[r2SCAN] TaSrSO7 [C2/m, No. 12]: magnetic moment = 0.0 μB per atom
[r2SCAN] Ru5Mg [P312, No. 149]: mass per unit volume = 9.85 g/cm^3, E_hull (compound itself excluded from the hull) = 71 meV/atom, cohesive energy (E_coh) = 5.50 eV atom⁻¹, electronic density of states at the Fermi level N(EF) = 0.75 per eV per atom
[r2SCAN] AlCoB [Pmmm, No. 47]: magnetic moment = 0.0 μB per atom
[PBEsol+DMFT at 600 K] perovskite TiYO3 [Pnma, No. 62], double counting: following, bands: pbesol, kelvin: 600: DMFT fractional weight of one magnetic ion species in the states at the poorer gap edge = 85 %
[r2SCAN] ScTi3N5 [Pbam]: magnetic moment = 0.0 μB per atom
[r²SCAN+U] Ga2MnSrO6 [P2_1/c, No. 14]: mass per unit volume = 4.87 g/cm^3, E_hull (compound itself excluded from the hull) = 21 meV/atom
[r²SCAN, harmonic] Be3N2 [R-3c]: frequency of the lowest-lying optic mode at the Brillouin-zone centre (r²SCAN, imaginary taken as negative) = 362 1/cm, frequency of the top phonon branch at Γ at the r2SCAN level, ignoring LO-TO splitting = 877 1/cm, r2SCAN minimum phonon frequency ω_min over cell-doubling modes (< 0 if imaginary) = 220 1/cm, max. imag. phonon freq. (r2SCAN, listed as negative, 0 if none) = 0 1/cm, maximum phonon wavenumber at the r2SCAN level = 1077 1/cm, r²SCAN mean phonon frequency = 583 1/cm
[r2SCAN] Ba3FeTiN4 [P21/m]: V/N = 20 Å³ per atom
[r2SCAN] GeRuO4 [Cmmm, No. 65]: ΔHf = -1.4 eV atom⁻¹
[r2SCAN] NiCr3Si4 [R3, No. 146]: maximum local moment m_max = 2.12 μ_B, saturation magnetic polarisation Js = 0.00 T, absolute value of the spin polarization at EF = 0.00 %, magnetic energy difference ΔE = E_other − EFM (lowest-energy other order) = -10 meV per magnetic atom
[r²SCAN+U] Re3FeMn3F21 [Cc, No. 9]: magnetic moment = 0.0 μB per atom
[r2SCAN] aluminium orthophosphate [Fmmm, No. 69]: ε∞ (r2SCAN) = 2.00 [observed: AlPO4 (P3221): electronic permittivity = 2.32 (in the basal plane, optical value quoted from Weber's handbook)]